r²SCAN-L predicts that BaLaCa2Pt in P4/mmm (same cell size and shape as BaSrCa2Pt) has a density of states within about 0.2 eV of the Fermi energy of 0.819 states/eV per atom.
r²SCAN+D3(BJ) predicts that Bi4SSe3Te2 in R3m (remark: without LO-TO splitting) has a highest Γ-point phonon frequency of 224 cm⁻¹.
Stillinger-Weber (force field) predicts that CdZn4Se4Te in R3m (under 1.5 GPa) has a cell volume per atom of 24.2 Å^3/atom.
HSE06 gives HfZrNiSi3 in Amm2 (on the lattice of HfTiNiSi3) a density of states within about 0.2 eV of the Fermi energy of 0.434 states/eV per atom.
PBEsol gives Ca2PtSn in P4/mmm a C44 of 34.61 GPa, a directionally averaged bare plasma frequency of 5.675 eV, an in-plane Drude plasma frequency of 6.422 eV, a Drude ħω_p (c-axis component) of 3.759 eV, an orientationally averaged ρλ figure of merit of 15.21 10⁻¹⁶ Ω m² and a ρλ figure of merit for basal-plane transport of 12.28 10⁻¹⁶ Ω m².
PBEsol predicts that HgZnSTe in I212121 (under uniaxial strain of +0.75% in the [001] direction) has a strain-induced change in total energy of 0.155 meV/atom and a uniaxial stress (tension positive) of 0.256 GPa.
r2SCAN gives zinc blende ZnSe in F-43m a theoretical VBM–CBM gap of 1.87 eV. In experiments on it, the band gap is 2.67 eV (zincblende).
PET-OMat-S (machine-learned potential) predicts that Tl3BiTe4 in I4/mmm has a C44 of 5.12 GPa, a Poisson's ratio from the Hill-averaged bulk and shear moduli of 0.340, a longitudinal acoustic velocity (polycrystalline average) of 2.306 km/s, a S-wave velocity of the polycrystalline material of 1.137 km/s and an elastic Debye temperature θD of 116.8 K.
HSE06 predicts that rubidium aluminate in I-42d has a cell volume per atom of 15.6 Å^3/atom. As measured, RbAlO2 (Fd-3m) has a volume of 15.47 Å³/atom (diffraction).
r2SCAN gives TaZr2C3 in P4/nmm a phonon-limited basal-plane resistivity at room temperature of 45.74 uOhm cm, an e-ph resistivity at room temperature (I ∥ c) of 41.99 uOhm cm, an electron-phonon coupling constant λ of 0.904 and an electronic mean free path at room temperature of 5.289 nm.
PBEsol predicts that BeHg2Zn2Se5 in I-4m2 has a C13 of 52.17 GPa, a C33 of 86.21 GPa, a C44 of 31.95 GPa, a Poisson's ratio from the Hill-averaged bulk and shear moduli of 0.329, a longitudinal acoustic velocity (polycrystalline average) of 3.749 km/s and a S-wave velocity of the polycrystalline material of 1.892 km/s.
PBEsol predicts that InAl4P5 in R3m has an electron effective mass m* of 0.33 m0.
MS-PBEl gives Ti2Ru3Al in P4/mmm a density of states within about 0.2 eV of the Fermi energy of 0.431 states/eV per atom.
PBEsol gives IrAsSe in P213 a direction-averaged optical dielectric constant of 17.10, an orientationally averaged refractive index in the long-wavelength limit of 4.136 and a birefringence Δn (ne − no) of 0.000.
r2SCAN predicts that Mn2VO4 in C2/m (same cell size and shape as Zn2VO4) has a net magnetization of 1.57 μB per atom.
HSE06 predicts that FeGa2Se4 in I-42m has a ΔHf of -0.72 eV/atom.